NdSe₂ (P2₁/c) was studied in HSE06 (remark: 4f levels left out), where its calculated band-gap energy equals 0.43 eV.
Within Meep, on r2SCAN, InNbO₃ (Fd-3m) is found to have a wire grid polarizer contrast ratio at 248 nm of 28.7 dB and a transmission of the wire grid at 248 nm of 45 %.
a KLiLu₂O₄(0001) slab (P-3m1) was studied in r²SCAN, where its E_vac − E_VBM equals 4.37 eV.
Within r²SCAN, WRuOs₆ (P-6m2) is found to have a TD-DFT reflectivity R at λ = 58.4 nm of 42.8 %, a TD-DFT reflectivity R at λ = 30.4 nm of 1.19 %, a TDDFT absorption depth at 58.4 nm of 3.6 nm and a TDDFT absorption depth at 30.4 nm of 19.0 nm.
Within HSE06, CdIn2S4 (Fd-3m) is found to have an average volume per atom of 23.2 A^3/atom. Experimentally, it has a volume of 22.48 Å³/atom (diffraction).
Within r2SCAN+rVV10, a Zn₂Ga₂Te₃(001) slab (I4₁/amd) is found to have a surface energy per unit area of 0.56 J m-2.
Within Slack's formula on r2SCAN's elastic constants, Ta₉Ir₈AuGa₂Ge₇ (I-4m2) is found to have a lattice thermal conductivity at 300 K from the Slack model of 3.5 W/(m K).
Within r²SCAN, BaCuAuO4 (C2/m) is found to have a calculated band-gap energy of 0.82 eV.
Tl₃In₃Se₂S₄ (C2/m) was studied in r²SCAN, where its magnetic moment per atom equals 0.00 μB/atom.
Ag₃Sn₄ (R-3m) was studied in r²SCAN, where its r.m.s. velocity on the Fermi surface equals 10.74 10⁵ m/s, its unscreened plasma frequency along a equals 7.20 eV, its plasma energy along the b direction equals 7.20 eV and its plasma frequency along the c axis equals 6.78 eV.
a HgCd₂(100) slab (I4/mmm) was studied in r2SCAN+rVV10, where its surface energy per unit area equals 0.70 J m-2.
Within HSE06, Sc₂Se₃ (R-3c) is found to have a calculated band-gap energy of 2.01 eV. When Sc2Se3 (Fddd) is measured, the band gap is 2.13 eV.
Within SCAN, ScRh₃C (Pm-3m) is found to have an average volume per atom of 13.3 A^3/atom.
Lu₂Zr₄O₁₁ (Cm) (start: r²SCAN, carriers: holes) was studied in G0W0 from r2SCAN, where its mh* (G0W0, lightest direction) equals 1.68 m₀, its one-shot GW effective mass of holes in the heaviest direction equals 2.95 m₀, its assured hole DOS mass mdh from single-shot GW equals 2.48 m₀, its G₀W₀ valence-band complexity factor equals 1.8 and its assured G₀W₀ valence-band complexity factor equals 1.7.
Within r2SCAN+U, AgCu₃O₂ (Ibam) is found to have a bulk elastic modulus of 106 GPa.
Within r²SCAN, Sc₂NbRu₃ (Cmmm) is found to have an avg. imaginary dielectric constant from band-to-band transitions (800–2500 nm) of 16.2, a mean absorption cross section per unit volume of a small sphere in water at wavelengths from 700 to 1350 nm of 4.6 μm² per μm³ and a mean absorption cross section per unit volume of a small sphere in water at wavelengths from 400 to 700 nm of 9.4 μm² per μm³.
CuBe₆ (R-3) (spin-orbit: if heavy) was studied in r2SCAN with the coupling to phonons, where its Sommerfeld constant from r2SCAN with any spin-orbit coupling correction included equals 2.38 mJ/(mol K²).
Within r2SCAN+U, Ra₂U₂O₇ (Imma) is found to have a bulk elastic modulus of 111 GPa.
Within r²SCAN, Fe₃Pt (Immm) is found to have a magnetic moment per atom of 2.30 μB/atom. In the lab, Fe3Pt (Cu3Au type, Pm-3m) shows a saturation moment per atom of 2.24 μB (0 K, ordered state).
RhSn (P-62m) was studied in r²SCAN, where its average volume per atom equals 19.5 A^3/atom. In experiments on RhSn (P213), the volume is 16.90 Å³/atom (diffraction).
Within r2SCAN+rVV10, LiY₄Mg₃ (Pmmm) is found to have an average volume per atom of 27.3 A^3/atom.
CaGd₂ThAs₄ (I4/mmm) was studied in r²SCAN, where its formation energy per atom equals -1.67 eV/atom.
PtS (P42/m) was studied in r²SCAN, where its lattice contribution to the thermal conductivity at 300 K, maximized over direction (Boltzmann equation, r2SCAN functional) equals 32.77 W/(m K).
TlCuO (I-4m2) was studied in r2SCAN+U, where its volumetric mass density equals 8.23 g/cc and its energy relative to the most stable decomposition products equals 8 meV per atom.